{"compound": "pyrite-type tin dioxide", "method": "r²SCAN+rVV10", "atomic volume [Å3/atom]": 11.0, "lab value": "SnO2 (P42/mnm): volume 11.92 Å³/atom (diffraction)"}
{"compound": "Ruddlesden–Popper Nd2Ti2O5S2", "method": "r²SCAN+rVV10", "atomic volume [Å3/atom]": 15.6}
{"compound": "CaZr4O9", "space_group": "P4/n, tetragonal", "method": "HSE06", "atomic volume [Å3/atom]": 12.0}
{"compound": "Pr3Pt8Ga3", "space_group": "C2/m, monoclinic", "method": "r2SCAN", "atomic volume [Å3/atom]": 19.2}
{"compound": "YNi2Ga5", "space_group": "Immm, orthorhombic", "method": "PBEsol", "atomic volume [Å3/atom]": 15.7}
{"compound": "NiFeNbO4F2", "space_group": "Pm, monoclinic", "method": "r²SCAN+U", "atomic volume [Å3/atom]": 11.2}
{"compound": "AcPd2Bi2", "space_group": "P21/m, monoclinic", "method": "r²SCAN+rVV10", "atomic volume [Å3/atom]": 25.3}
{"compound": "LiBaSb", "space_group": "P63/mmc, hexagonal", "method": "r2SCAN", "atomic volume [Å3/atom]": 32.2, "lab value": "volume 31.22 Å³/atom (293 K, diffraction)"}
{"compound": "Ho3Mg8", "space_group": "R-3m, rhombohedral", "method": "r²SCAN+rVV10", "atomic volume [Å3/atom]": 24.3}
{"compound": "CoSi4", "space_group": "I4/mmm", "method": "r2SCAN", "atomic volume [Å3/atom]": 13.9}
{"compound": "gamma titanium aluminide", "method": "r2SCAN", "atomic volume [Å3/atom]": 16.1}
{"compound": "LuGaN2", "space_group": "Pna21, orthorhombic", "method": "HSE06", "atomic volume [Å3/atom]": 13.8}
{"compound": "BaSi4O9", "space_group": "P-6c2, hexagonal", "method": "r2SCAN", "atomic volume [Å3/atom]": 12.3}
{"compound": "Au3PTe2S2", "space_group": "Pmn21, orthorhombic", "system": "treated as non-magnetic", "method": "r2SCAN", "atomic volume [Å3/atom]": 26.6}
{"compound": "L12-ordered CuAu3", "method": "r2SCAN", "atomic volume [Å3/atom]": 16.1, "lab value": "volume 15.58 Å³/atom (diffraction)"}
{"compound": "Sc3Se4", "space_group": "R3m", "method": "vdW-DF-cx", "atomic volume [Å3/atom]": 22.6}